## rhombohedral GaAlNP (R3m, no. 160)
MACE-MPA-0 (machine-learned potential) results
G_Hill: 42.84 GPa
Hill Young's modulus E_H: 110.7 GPa
elastic modulus C11: 144.7 GPa
elastic modulus C12: 58.54 GPa
elastic modulus C13: 49.78 GPa
elastic modulus C33: 195.0 GPa

## hexagonal NbMoAs2 (P-6m2, no. 187)
PBEsol results
formation energy per atom: -0.1 eV per atom

## Na2CoAlO4 (C2/m)
r2SCAN results
remark: doubtful: it includes the strain energy of another functional's geometry
formation energy per atom: -2.2 eV per atom

## w-BN (P63mc), neutral B vacancy, 48-atom cell
PBEsol results
total spin moment m_s of the cell: 3 Bohr magnetons
maximum spin magnetic moment on a single atom: 0.425 Bohr magnetons

## Ba2IrO4 (I4/mmm)
LDA results
density of states within about 0.2 eV of the Fermi energy: 0.477 states/eV per atom

## InGaAlSb3 (Imm2)
LDA results
calculated highest occupied to lowest unoccupied eigenvalue gap: 0.046 eV

## orthorhombic TiGeO4 (Pmn21, no. 31)
PBEsol results
volume per atom: 10 Å3/atom

## (100)-oriented orthorhombic ordered In0.5Ga0.5S surface (Pmn21, no. 31), d_slab = 9.4 Å
r2SCAN results
γ_surf: 0.6 J/m2

## monoclinic ordered Ge0.7Si0.3 (Cm, no. 8), As incorporated on the Ge sublattice (site 1 of 7), substituted fraction x = 1/21
PBEsol results
substitution energy E_sub: 0.6 eV

## rhombohedral ordered W0.5Mo0.5S1.5Se0.5 (R3m, no. 160), As incorporated on the Se sublattice, biaxially strained by -1.5% in the ordered crystal's own (0001) plane, 1 out of 4
GFN1-xTB (tight binding) results
remark: doubtful: it relaxed to a cell whose proportions differ from the given one's by over 8%
calculated widest band gap in the vicinity of the Fermi level: 0.697 eV
calculated highest occupied to lowest unoccupied eigenvalue gap: 0.000 eV

## rhombohedral ordered Mg0.5Zn0.5O (R-3m, no. 166), N incorporated on the O sublattice (next to 3 Mg and 3 Zn), substituted fraction x = 1/16
LDA results
remark: doubtful: it includes the strain energy of another functional's geometry
substitution energy E_sub: 4.8 eV

## (0001)-oriented C40 chromium disilicide surface, d_slab = 10.5 Å
r2SCAN results
γ_surf: 2.0 J/m2

## HfWCN (P3m1), Nb substituting for Hf, 1 in 9
PW91 results
density of states within about 0.4 eV of the Fermi energy: 0.358 states/eV per atom

## (010)-oriented monoclinic ordered LiGa0.5Al0.5O2 surface (C2/m, no. 12), d_slab = 5.8 Å
HSE06@PBE results
calculated minimum direct band gap: 4.779 eV

## orthorhombic Si5Ge2CSn2 (Imm2, no. 44)
PBEsol results
volume per atom: 21 Å3/atom

## monoclinic La7RuPdTe2 (Cm, no. 8)
PBE results
remark: doubtful: it includes the strain energy of another functional's geometry
formation energy per atom: -0.7 eV per atom

## tetragonal NaGaSe2 (I4/mcm, no. 140)
PBEsol results
calculated widest band gap in the vicinity of the Fermi level: 1.542 eV
calculated highest occupied to lowest unoccupied eigenvalue gap: 1.542 eV

## rhombohedral Cd3GeS4 (R3m, no. 160)
PBE results
volume per atom: 21 Å3/atom

## orthorhombic ordered SnS1.5Se0.5 (Pmc21, no. 26), two-dimensional crystal, 1 ML
PBE0@PBE results
remark: doubtful
CBM depth below vacuum: 4.6 eV

## hexagonal NaNbS2 (P63/mmc, no. 194)
MACE-MPA-0 (machine-learned potential) results
volume per atom: 18 Å3/atom
experiment: volume 17.81 Å³/atom (diffraction)

## Ta2O5 (Cmmm)
vdW-DF-cx results
calculated widest band gap in the vicinity of the Fermi level: 2.143 eV
calculated highest occupied to lowest unoccupied eigenvalue gap: 2.143 eV
experiment: Ta2O5 (phase not stated): band gap 3.9 eV

## monoclinic BiSbTe3 (P21/m, no. 11), two-dimensional crystal, 2L
PBE+D3(BJ) results
energy of cleavage: 0.4 J/m2

## (11-20)-oriented rhombohedral ordered GaP0.5Sb0.5 surface (R3m, no. 160), d_slab = 6.2 Å
PBE results
average nearest-neighbor distance ⟨d_NN⟩: 2.451 angstrom
geometric slab thickness excluding atomic radii: 4.957 angstrom
min. internuclear distance: 2.347 angstrom

## RbGeCl3 (P21/m), (100) surface, 21.9 Å film
PBE+D3(BJ) results
CBM depth below vacuum: 1.9 eV